{"compound": "cubic SrMoO3", "space_group": "Pm-3m", "method": "r²SCAN", "maximum atomic magnetic moment μ_max [μ_B]": 0.77, "μ_0M [T]": 0.00, "magnitude of the spin polarisation P at the Fermi energy [%]": 0.00, "energy gain of the FM state over the most stable alternative spin configuration [meV per magnetic atom]": -98.1}
{"compound": "titanium tungsten oxide TiWO4", "space_group": "P2/m, monoclinic", "method": "r²SCAN+U", "bulk modulus [GPa]": 242}
{"compound": "antiperovskite Mn3InN", "space_group": "Pm-3m, cubic", "method": "r²SCAN", "minimum site-exchange energy of two unlike atoms [eV]": 2.34}
{"compound": "Ag4HgGe2S7", "space_group": "Cc, monoclinic", "method": "r²SCAN", "formation enthalpy [eV atom⁻¹]": -0.3}
{"compound": "Y-Pd compound Y3Pd4", "space_group": "R-3, rhombohedral", "method": "r²SCAN", "formation enthalpy [eV atom⁻¹]": -0.9, "experiment": "formation enthalpy -649.6 kJ/mol (powder, direct synthesis calorimetry at 1473 K)"}
{"compound": "zirconium molybdenum carbide Zr4MoC5", "space_group": "R-3m, rhombohedral", "system": "point defect S_i", "method": "r²SCAN", "remark": "with one C atom pushed out of its site, with the framework broken", "binding energy (BE) of one additional S atom [eV]": -0.22}
{"compound": "Pb2GeTe2Se2", "space_group": "P21/m, monoclinic", "system": "(11-1) slab", "method": "r²SCAN+rVV10", "E_surf [J m-2]": 0.3}
{"compound": "tetragonal PbWO4", "method": "HSE", "calculated E_gap [eV]": 4.4, "experiment": "band gap 4.7 eV (thermoluminescence and photocurrent)"}
{"compound": "As4Se4", "space_group": "P21/c, monoclinic", "system": "(010) slab", "method": "HSE06, as a correction to r²SCAN+rVV10", "ionisation potential at the HSE06 level [eV]": 5.44, "EA (HSE06, most stable surface) [eV]": 3.94}
{"compound": "strontium vanadium oxide Sr5V3O13", "space_group": "P63/m, hexagonal", "method": "r²SCAN", "maximum atomic magnetic moment μ_max [μ_B]": 0.89, "μ_0M [T]": 0.00, "energy gain of the FM state over the most stable alternative spin configuration [meV per magnetic atom]": -5}
{"compound": "ZrCuGeAs", "space_group": "P4/nmm, tetragonal", "system": "(001) slab", "method": "the study of adsorption in HSE06 (starting from r²SCAN's structures)", "OH adsorption energy (HSE06) [eV]": -0.107}
{"compound": "yttrium aluminum selenide Y3AlSe6", "space_group": "Cmc21, orthorhombic", "method": "r²SCAN+rVV10", "ρ_calc [g/cm3]": 4.95, "decomposition energy (negative if stable) [meV/atom]": 2, "cohesive energy (E_coh) [eV atom⁻¹]": 5.19}
{"compound": "SbSe2", "space_group": "C2/m, monoclinic", "system": "(001) slab", "method": "r²SCAN+D4", "E_surf [J m-2]": 0.2}
{"compound": "Y2(SeO4)3", "space_group": "Pbcn", "method": "r²SCAN", "atomic volume [Å3/atom]": 18}
{"compound": "La-Cu-Zn compound LaCu2Zn9", "space_group": "I41/amd, tetragonal", "method": "r²SCAN", "atomic volume [Å3/atom]": 15}
{"compound": "lithium nickel oxide LiNi4O5", "space_group": "C2/m, monoclinic", "system": "(31-2) slab", "method": "r²SCAN", "remark": "on (31−2), next to Ni and O", "r2SCAN H2(g) dissociative chemisorption barrier [eV]": 0.471, "DFT-r2SCAN reaction barrier for H2 dissociation from the adsorbed molecular precursor [eV]": 0.60, "r2SCAN transition-state energy for H2 dissociation [eV]": 0.47, "r2SCAN dissociative adsorption energy of H2 (adjacent fragments) [eV]": -0.56}
{"compound": "terbium copper tin germanide Tb3Cu4Sn2Ge2", "space_group": "Immm, orthorhombic", "method": "r²SCAN", "formation enthalpy [eV atom⁻¹]": -0.7}
{"compound": "Y15MnO16(O2)8", "space_group": "Cm, monoclinic", "method": "r²SCAN", "bulk modulus [GPa]": 150}
{"compound": "MgRuO4", "space_group": "P2/c", "system": "(111) surface", "method": "r²SCAN", "E_surf [J m-2]": 0.9}
{"compound": "potassium scandium vanadium oxide K3ScV2O8", "space_group": "P-3m1, trigonal", "method": "r²SCAN+rVV10", "vertical energy gap from the conduction band edge to the next band up [eV]": 0.00, "smallest energy separation to the next band among states near the valence band maximum [eV]": 0.00, "minimum eigenvalue of the hole effective-mass tensor [mₑ]": 2.69, "maximum eigenvalue of the hole effective-mass tensor [mₑ]": 3.01, "depth of the highest opposite-spin valence state below the valence band maximum [eV]": 0.00, "splitting between the top two valence bands at the VBM [eV]": 0.38}
{"compound": "Hg3CdTe4", "space_group": "P-43m", "system": "interstitial H", "method": "r²SCAN+rVV10", "binding energy (BE) of one additional H atom [eV]": -1.35, "lattice volume expansion due to a single hydrogen interstitial [Å3]": 25.5, "H-induced change in net cell magnetic moment (one atom added) [μ_B]": 0.00}
{"compound": "samarium indium sulfide SmInS3", "space_group": "Pnma, orthorhombic", "method": "r²SCAN", "remark": "4f moments left out", "net magnetization [μ_B/atom]": 0.0}
{"compound": "Hf-Zr-Ru compound HfZrRu2", "space_group": "Fm-3m, cubic", "system": "(110) slab", "method": "r²SCAN", "E_surf [J m-2]": 2.4}
{"compound": "calcium zirconium titanium oxide Ca16Zr15TiO48", "space_group": "P-1, triclinic", "method": "r²SCAN0", "frequency of the lowest Γ-point optical mode [1/cm]": 71, "ω_max(Γ) without LO-TO splitting [1/cm]": 804}
{"compound": "zirconium gold antimonide Zr2AuSb3", "space_group": "P-4m2, tetragonal", "method": "r²SCAN+rVV10", "formation enthalpy [eV atom⁻¹]": -0.6}
{"compound": "magnesium hafnium palladium antimonide Mg8HfPd40Sb7", "space_group": "I4/mmm, tetragonal", "system": "(001) slab", "method": "r²SCAN", "E_surf [J m-2]": 1.4}
{"compound": "lanthanum bismuth telluride LaBi3Te6", "space_group": "P21/m, monoclinic", "method": "r²SCAN+rVV10", "atomic volume [Å3/atom]": 36}
{"compound": "Zr3Sn4Sb2", "space_group": "C2", "system": "(20-1) surface", "method": "r²SCAN", "work function [eV]": 4.0}
{"compound": "cesium gallium oxide CsGaO2", "space_group": "Fd-3m, cubic", "method": "HSE", "calculated minimum direct band gap [eV]": 4.79, "calculated E_g (with SOC) [eV]": 4.79, "ρ_calc [g/cm3]": 5.21, "decomposition energy (negative if stable) [meV/atom]": 51}
{"compound": "BaMo(AsO4)2", "space_group": "C2/m", "method": "r²SCAN", "formation enthalpy [eV atom⁻¹]": -1.9}
{"compound": "K-Pt-Sn compound K2Pt2Sn", "space_group": "C2/c, monoclinic", "system": "(11-1) slab", "method": "r²SCAN+rVV10", "work function [eV]": 2.6}
{"compound": "brannerite-type ThTi2O6", "method": "r²SCAN+rVV10", "atomic volume [Å3/atom]": 13, "experiment": "volume 12.84 Å³/atom (diffraction)"}